When Ga6SSe5 in Cm is calculated with PBE+D3(BJ), the volume is 24.2 Å³ per atom.
When titanium trialuminide in Imm2 is calculated with DFT-PBE, the volume is 16.2 Å³ per atom.
When BrClO5Pb3W in Cmcm is calculated with DFT-r2SCAN, the volume is 19.1 Å³ per atom.
When ellisite (AsS3Tl3) in R3m (at 4 GPa) is calculated with rSCAN, the volume is 24.3 Å³ per atom. When AsS3Tl3 (R3m) at ambient pressure is measured, the volume is 26.41 Å³/atom (diffraction).
We ran PET-OMat-S (machine-learned potential) on CNTi2 in R-3m (+0.75% biaxial strain in the (0001) plane) and found that its volume is 10.0 Å³ per atom.
We ran MACE-MPA-0 (machine-learned potential) on Ag3Li3Ga2 in P-6m2 and found that its volume is 16.4 Å³ per atom.
When Hf3ZrN4 in Imm2 is calculated with DFT-r2SCAN, the volume is 11.6 Å³ per atom.
We ran PET-OMat-S (machine-learned potential) on AlC2Nb in P-6 and found that its volume is 11.8 Å³ per atom.
We ran DFT-PBE on hcp elemental ruthenium in P63/mmc (at 7.5 GPa) and found that its volume is 13.4 Å³ per atom. Experiment gives Ru (P63/mmc) at ambient pressure a volume of 13.55 Å³/atom (diffraction).
When CoFe2Ni in P4/mmm (-0.75% uniaxial strain along [100]) is calculated with MEAM (force field), the volume is 11.4 Å³ per atom.
We ran DFT-r2SCAN on BaPbZr2O6 in Pmm2 (+2% biaxial strain in the (001) plane) and found that its volume is 15.2 Å³ per atom.
When WMoN2 in Pmma (+2.4% biaxial strain in the (010) plane) is calculated with DFT-PBE, the volume is 10.5 Å³ per atom.